DFT results

compound, space group, measured, theory, remark, calculated band gap [eV]
InP, -, "band gap 1.35 eV (sphalerite, at Γ)", DFT-HSE06, -, 1.35
Ba3S4I2, C2/m, -, r²SCAN+rVV10, -, 2.21
CaSn4Te5, R-3m, -, DFT-HSE06, -, 0.57
Cu9S5, R-3m, -, r²SCAN+rVV10, -, 0.00
ordered Hg0.2Cd0.8Te, I-4, "Hg0.2Cd0.8Te (alloy, F-43m): band gap 1.05 eV (300 K, optical transmission)", DFT-HSE06, -, 1.24
SrICl, Pnma, -, DFT-HSE06, -, 5.47
ZrHf2O, Cc, -, DFT-r2SCAN, -, 0.00
paraelectric NbLiO3, -, "NbLiO3 (trigonal, R3c): band gap 4.0 eV", DFT-HSE06, -, 3.94
FeNdSi, P4/nmm, -, DFT-PBEsol, 4f levels left out, 0.00
Sm3IrGe2, Pnma, -, DFT-HSE06, 4f levels left out, 0.00
LiBaP, P63/mmc, -, DFT-HSE06, -, 1.69
Cd4Te2SeS, I-42m, -, DFT-HSE06, -, 1.34
Ti2Ba3O7, I4/mmm, -, DD-r²SCANH with spin-orbit coupling, -, 3.90
Cu6I5Br, P3m1, -, r²SCAN+rVV10, -, 1.66
NbV2O6, P42/mnm, -, DFT-HSE06, -, 0.92
Fe5GaGe2, P2/c, -, DFT-r2SCAN, -, 0.00
ZnBaO2, P3121, -, DFT-r2SCAN, -, 2.85
CaGeN2, I-42d, -, r²SCANh, -, 4.09
EuSnI4, P21, -, DFT-HSE06, -, 2.74
NbRhSn, F-43m, -, DFT-HSE06, -, 1.31
BeLiBO3, P-1, -, DFT-HSE06, -, 8.16
orthorhombic Ba2SiO4, -, -, DFT-HSE06, -, 6.42
clinosafflorite (CoAs2), -, "band gap 0.35 eV (thermal gap, approximate)", DFT-HSE06, -, 0.28
ZnMg2As2, P3m1, -, DD-RSH-CAM with spin-orbit coupling, -, 1.13
W3CaO9, Cmcm, -, DFT-r2SCAN, -, 0.00
RbAlS2O8, P-3, -, DFT-HSE06, -, 7.96
ZnCaO2, Pnma, -, r²SCANh, -, 3.56
Ba3RuO6, P21/c, -, DFT-HSE06, -, 1.27
NaGe2N3, Cmc21, -, DFT-HSE06, -, 4.01
ordered Na0.8Li0.2F, Immm, -, DFT-HSE06, -, 8.87
CuAgI2, I-42d, -, DFT-HSE06, -, 2.43
dolomite-type BaTiB2O6, -, -, DFT-r2SCAN, -, 2.91